Simulation summary

intermetallic SrCaIrRh₃ [R3m] (ε_biax = +3% in the (112̄0) plane) was studied in DFT-PBEsol, where its average volume per atom equals 18.6 Å^3/atom.
Within DFT-r2SCAN, intermetallic Au₇Zn₂ [P3̄1m] is found to have an average volume per atom of 16.9 Å^3/atom.
As measured, LaP2 (Cc) has a volume of 22.77 Å³/atom (diffraction). the lanthanum phosphide LaP₂ [Fm3̄m] was studied in r²SCAN-L, where its average volume per atom equals 26.6 Å^3/atom.
the sodium silver iodide NaAgI₆ [P1̄] (ε_biax = +0.75% in the (001) plane) was studied in DFT-HSE06, where its average volume per atom equals 46.9 Å^3/atom.
LaRu12B6 [R-3m] was studied in DFT-HSE06, where its average volume per atom equals 12.3 Å^3/atom.
As measured, ScBiO3 (C2) has a volume of 13.73 Å³/atom (diffraction). Within DFT-PBEsol, the scandium bismuth oxide ScBiO₃ [P1̄] is found to have an average volume per atom of 14.3 Å^3/atom.
In experiments on SrSi2 (P4332), the volume is 23.26 Å³/atom (diffraction). Within DFT-PBEsol, SrSi2 [P4332] is found to have an average volume per atom of 22.8 Å^3/atom.
Experimentally, Ni2In (P63/mmc) has a volume of 13.56 Å³/atom (diffraction). intermetallic Ni₂In [Pnma] was studied in DFT-PBEsol, where its average volume per atom equals 13.3 Å^3/atom.
the indium gallium aluminum arsenide InGa₃Al₃As₇ [R3m] (ε_biax = -0.75% in the (0001) plane) was studied in PET-OMat-S+D3(BJ) (machine-learned potential), where its average volume per atom equals 23.4 Å^3/atom.
When Ru2Si3 (P-4c2) is measured, the volume is 13.47 Å³/atom (diffraction). the ruthenium silicide Ru₂Si₃ [P3̄m1] was studied in AM05, where its average volume per atom equals 13.8 Å^3/atom.
Within DFT-r2SCAN, Na₅HF₄ [C2/m] (ε_biax = +1% in the (010) plane) is found to have an average volume per atom of 12.4 Å^3/atom.
intermetallic Pt₈Al [I4/mmm] (uniaxially strained by -1% along [001]) was studied in vdW-DF-C09, where its average volume per atom equals 14.9 Å^3/atom.
NiAs-type MgSe was studied in DFT-HSE06, where its average volume per atom equals 20.4 Å^3/atom.
Within rev-vdW-DF2, Al₂NP [Pmma] (remark: doubtful: the cells may differ in a second way, such as a distortion that only some of them made, so their differences needn't come from the stated change) is found to have an average volume per atom of 14.5 Å^3/atom.
GaB₂NSb₂ [P3m1] was studied in DFT-PBEsol, where its average volume per atom equals 16.0 Å^3/atom.
Within HSE12, the calcium lanthanum nickel arsenide CaLaNi₄As₄ [P4/mmm] is found to have an average volume per atom of 16.5 Å^3/atom.